Simulation summary

orthorhombic Ru3Si3VZr2 in Amm2, orthorhombic | SCAN (remark: doubtful: it includes the strain energy of another functional's geometry) | heat of formation -0.84 eV atom⁻¹
cubic CSi7 in P-43m, cubic | PBE | DOS within ~0.2 eV of EF 0.047 states/eV per atom | Voigt–Reuss–Hill shear modulus 73.19 GPa | E_VRH 178.0 GPa | elastic stiffness constant C11 178.9 GPa | elastic stiffness constant C12 67.08 GPa | elastic stiffness constant C44 87.62 GPa
hexagonal CaH4Pb in P-6m2, hexagonal | PBEsol | DOS within ~0.2 eV of EF 0.059 states/eV per atom
fluorite-type Br2Sr | PBE | Voigt–Reuss–Hill shear modulus 9.87 GPa | E_VRH 26.49 GPa | elastic stiffness constant C11 57.25 GPa | elastic stiffness constant C12 13.10 GPa | elastic stiffness constant C44 5.37 GPa
tetragonal AlCu in P4/mmm, tetragonal | PBE | compression modulus 111 GPa
Al3As2Sb in I-4m2 | AM05 | compression modulus 63 GPa
tetragonal CaO6PbV2 in P4/mmm, tetragonal | PBE | DOS within ~0.2 eV of EF 0.340 states/eV per atom | near-EF spin polarization 10.65 %
Er2Ni2AlGe4 in Cmce | PBE | a 5.613 Å | b-axis lattice constant 14.78 Å | c 7.401 Å
GeC in P3m1, -3% biaxial strain in the (0001) plane | PBEsol+D3(BJ) | theoretical Eg^dir 3.410 eV
anatase O2Ti | r2SCAN+rVV10 | atomic volume 11.4 A^3/atom; vs experiment: volume = 11.36 Å³/atom (diffraction)
orthorhombic Ag3Au3In2 in Pmm2, orthorhombic | PBE | DOS within ~0.2 eV of EF 0.258 states/eV per atom
Mn6AlBSb in P-6, spins ferromagnetic | PBE | heat of formation -0.04 eV atom⁻¹
β-HgS in F-43m | optB88-vdW | theoretical band gap Eg 0.00 eV; vs experiment: HgS (F-43m): optical gap = 0.54 eV (film, absorption edge from transmission and reflection)
monoclinic Hf2NbO8Ti in C2/m, monoclinic | BLYP (remark: doubtful: it includes the strain energy of another functional's geometry) | heat of formation -3.44 eV atom⁻¹
tetragonal GaInN2 in P-4m2, tetragonal, -2% biaxial strain in the (001) plane | PBE | total energy per atom referenced to zero strain 6.660 meV per atom | average in-plane stress (tensile positive) -3.911 GPa
hexagonal Al2Ge2Ni7 in P-6m2, hexagonal | PBEsol | heat of formation -0.41 eV atom⁻¹